Computed values

Br1 Cl2 Li2 Rb1 (Immm, orthorhombic), under uniaxial strain of +0.8% in the [010] direction by N12-SX -> calculated lowest direct bandgap 6.136 eV
ordered Sn₁.₅Si₁.₅N₄ (C2, monoclinic), under uniaxial strain of +1.5% in the [001] direction by hybrid DFT (HSE06) -> calculated lowest direct bandgap 2.965 eV, energy difference ΔE with respect to the unstrained lattice 1.403 meV atom⁻¹, σ (uniaxial, tension positive) 2.547 GPa
Cu2 Ga2 O5 Se2 Sr3 (I4/mmm, tetragonal), +1% [100] uniaxial strain, lateral dimensions fixed by DFT (r2SCAN) -> calculated lowest direct bandgap 0.152 eV
Be4 Cd1 S5 (P3m1, trigonal) by GLLB-SC -> calculated lowest direct bandgap 2.251 eV
Bi1 Cl6 Cs1 (R3̄m, rhombohedral) by GW (G₀W₀@HSE06) -> calculated lowest direct bandgap 3.640 eV
C5H12Cl2N4OZn (P-1) by HSE06+D3(BJ) -> calculated lowest direct bandgap 5.886 eV
C₂H₃P (Cmc2₁, orthorhombic), at 4.5 GPa by rVV10 -> calculated lowest direct bandgap 2.460 eV
Al2 As3 In1 (Cmc2₁, orthorhombic) by r2SCAN+rVV10 -> calculated lowest direct bandgap 1.713 eV
silicon diselenide (SiSe₂) (P3̄m1, trigonal), biaxially strained by +2.25% in the (0001) plane, cell otherwise fixed by r2SCAN+D3(BJ) -> calculated lowest direct bandgap 1.442 eV
C₁₆H₄F₁₀N₄ (P1̄, triclinic), at 4 GPa by HSE06+D3(BJ) -> calculated lowest direct bandgap 3.230 eV
C₁₂H₂₈NiP₂Se₄ (P2₁/c, monoclinic) by DD-RSH-CAM -> calculated lowest direct bandgap 5.780 eV
ordered ZnS₀.₅Se₀.₅ (Cm, monoclinic), under uniaxial strain of +0.5% in the [100] direction by HSE06@PBE -> calculated lowest direct bandgap 2.690 eV
S7 Se1 Sn3 Ti1 (R3m, rhombohedral), +2% [0001] uniaxial strain, lateral dimensions fixed by GW (G₀W₀@HSE06) -> calculated lowest direct bandgap 1.718 eV
GaAl4N2P3 (I-4m2), +1% uniaxial strain along [001], other dimensions held by LAK -> calculated lowest direct bandgap 0.512 eV
Al1 Ga1 In4 N6 (P3, trigonal), shear strain of +3% between the [112̄0] and [11̄00] directions by HSE06@PBE -> calculated lowest direct bandgap 1.347 eV
In4Te3 (Pnnm), -4.5% biaxial strain in the (100) plane, other dimensions held by DFT (r2SCAN) -> calculated lowest direct bandgap 0.161 eV; vs measured: unstrained In4Te3 (In4Se3 type, orthorhombic, Pnnm): band gap 0.48 eV (direct)
C5 Fe1 O5 (C2/c, monoclinic), +1.2% equibiaxial strain in (100) by HSE06+D3 -> calculated lowest direct bandgap 4.950 eV
fluorite-type silica by hybrid DFT (HSE06) -> calculated lowest direct bandgap 3.608 eV, energy difference ΔE with respect to the Pa3̄ phase 807.0 meV atom⁻¹; vs measured: SiO2 (P42/mnm): optical gap 8.75 eV (single crystal, 290 K, optical absorption threshold)
ordered Si₀.₁₂₅Ge₀.₈₇₅ (P4̄m2, tetragonal) by DFT (r2SCAN) -> calculated lowest direct bandgap 0.730 eV
Ag1 Cu1 Mg1 Se4 Si1 (I4̄, tetragonal) by hybrid DFT (HSE06) -> calculated lowest direct bandgap 1.876 eV, median optical excitation energy 6.423 eV
C10Br8N2 (P21/c), at 3 GPa by rVV10 -> calculated lowest direct bandgap 2.014 eV
Bi2 Pb1 S4 (R3̄m, rhombohedral), -2% equibiaxial strain in (0001) by GW (G₀W₀@r2SCAN) -> calculated lowest direct bandgap 1.310 eV
C₃HClTe₃ (P2₁/c, monoclinic), at 4 GPa by rVV10 -> calculated lowest direct bandgap 0.846 eV
ε-iron monosilicide (P2₁3, cubic), at 8 GPa by GLLB-SC -> calculated lowest direct bandgap 0.397 eV; vs measured: FeSi (cubic FeSi (B20), P213) at ambient pressure: smallest direct gap 0.07 eV (single crystal, 7 K, spectroscopic ellipsometry)